First-principles data

Calculations on SrSbNO₂ (Ima2, #46) with DFT-PBEsol (remark: doubtful) yield an average ε_∞ of 7.337 and a directionally averaged long-wavelength refractive index of 2.709.

With DFT-PBEsol, we obtain for In₂Al₅As₇ (R3m, #160) (remark: doubtful) an average ε_∞ of 10.73, an average lattice thermal conductivity at 300 K of 17.42 W/(m·K), a lattice thermal conductivity perpendicular to the c axis at 300 K of 21.22 W/(m·K), a phonon thermal conductivity along the c-axis at 300 K of 9.837 W/(m·K), a directionally averaged lattice thermal conductivity at 300 K without isotope scattering of 17.44 W/(m·K) and a directionally averaged long-wavelength refractive index of 3.276.

Calculations on PbB₂Se₄ (I422, #97) with DFT-PBEsol yield an average ε_∞ of 10.08, a directionally averaged long-wavelength refractive index of 3.175 and a birefringence n_∥ − n_⊥ relative to the optic axis of -0.090.

With DFT-PBEsol, we obtain for KSnS3 (P-1) an average ε_∞ of 5.489 and a directionally averaged long-wavelength refractive index of 2.343.

Calculations on Cu₂ZnCdV₂O₈ (C2/m, #12) (under biaxial strain of +4.5% in the (001) plane) with DFT-PBEsol yield an average ε_∞ of 6.302 and a directionally averaged long-wavelength refractive index of 2.510.

With r²SCAN+D3(BJ)-ATM, we obtain for Mg2Zr3O8 (C2/m) an average ε_∞ of 3.766 and a directionally averaged long-wavelength refractive index of 1.941.

Calculations on CsH₂I (Pmmn, #59) with EV93 yield an average ε_∞ of 2.618 and a directionally averaged long-wavelength refractive index of 1.618.

With DFT-PBEsol, we obtain for β-Ga₂Se₃ (under biaxial strain of +3% in the (010) plane) (remark: doubtful) an average ε_∞ of 8.345 and a directionally averaged long-wavelength refractive index of 2.889. Experiment gives unstrained Ga2Se3 (F-43m) a refractive index of 2.7 (Wemple-DiDomenico fit to the index from reflectance below the gap). Experiment gives unstrained Ga2Se3 (phase not stated) an electronic permittivity of 8.9.

With DFT (r2SCAN), we obtain for AgBC₄P₂N₂ (Cmm2, #35) an average ε_∞ of 3.015 and a directionally averaged long-wavelength refractive index of 1.736.

Calculations on ZnZrF6 (R-3) (-0.8% uniaxial strain along [0001]) with HLE16 yield an average ε_∞ of 1.926, a directionally averaged long-wavelength refractive index of 1.388 and a birefringence n_∥ − n_⊥ relative to the optic axis of -0.002.

Calculations on ZrO₂ (C2/m, #12) (using the TiO₂ cell parameters) with r²SCAN+D3(BJ) yield an average ε_∞ of 4.213 and a directionally averaged long-wavelength refractive index of 2.053. Experiment gives unstrained ZrO2 (cubic, Fm-3m) a refractive index of 2.15 (gemstone cubic zirconia). Experiment gives unstrained ZrO2 (phase not stated) an electronic permittivity of 4.8 (refractive index squared).

With DFT-PBEsol, we obtain for La₂YScO₆ (R3, #146) an average ε_∞ of 4.636, a directionally averaged long-wavelength refractive index of 2.153 and a birefringence n_∥ − n_⊥ relative to the optic axis of -0.047.

With DFT (LDA), we obtain for RbHO (Cmc2₁, #36) an average ε_∞ of 2.666 and a directionally averaged long-wavelength refractive index of 1.633.

Calculations on InSbV2O8 (P2) with AK13 yield an average ε_∞ of 3.204 and a directionally averaged long-wavelength refractive index of 1.790.

With DFT-PBEsol, we obtain for CsRbLi₂I₄ (Imm2, #44) an average ε_∞ of 3.213 and a directionally averaged long-wavelength refractive index of 1.792.

With DFT-PBEsol, we obtain for Cd₂MgHg₂ZnS₆ (Cm, #8) (under biaxial strain of -1% in the (001) plane) (remark: doubtful) an average ε_∞ of 6.867 and a directionally averaged long-wavelength refractive index of 2.621.

With AM05+U, we obtain for NaLiTiTeO₆ (R3, #146) an average ε_∞ of 3.754, a directionally averaged long-wavelength refractive index of 1.938 and a birefringence n_∥ − n_⊥ relative to the optic axis of -0.360.

Calculations on Rb2TeBr3Cl3 (Cm) with DFT-PBEsol yield an average ε_∞ of 3.778 and a directionally averaged long-wavelength refractive index of 1.944.

With DFT-PBEsol, we obtain for spinel MgIn₂Se₄ (remark: doubtful) an average ε_∞ of 8.040 and a directionally averaged long-wavelength refractive index of 2.836.

With DFT (r2SCAN), we obtain for BaBePH (P3m1, #156) an average ε_∞ of 7.957 and a directionally averaged long-wavelength refractive index of 2.821.

Calculations on Ca₅B₃O₉F (Cm, #8) (under uniaxial strain of -1.5% in the [010] direction) with r²SCAN+D3(BJ) yield an average ε_∞ of 2.793 and a directionally averaged long-wavelength refractive index of 1.671.

With DFT-PBEsol, we obtain for LaCoPoO₆ (P312, #149) (under biaxial strain of +3% in the (0001) plane) (remark: doubtful) an average ε_∞ of 10.48 and a directionally averaged long-wavelength refractive index of 3.238.

With DFT-PBEsol, we obtain for Al₂SSe₂ (Imm2, #44) an average ε_∞ of 5.790 and a directionally averaged long-wavelength refractive index of 2.406.

With HLE16, we obtain for ε-Bi₂O₃ an average ε_∞ of 4.460 and a directionally averaged long-wavelength refractive index of 2.112. When Bi2O3 (cubic) is measured, the refractive index is 2.42 (at 589 nm).